With DFT-PBE, we obtain for cubic zinc cadmium aluminum oxide (ZnCdAl$_4$O$_8$) (#216) a bulk modulus B of 180 GPa. Calculations on wurtzite GaN (P63mc) with PET-OMat-S (machine-learned potential) yield a V/N of 11.8 Å³ per atom. In experiments on it, the volume is 11.52 Å³/atom (diffraction).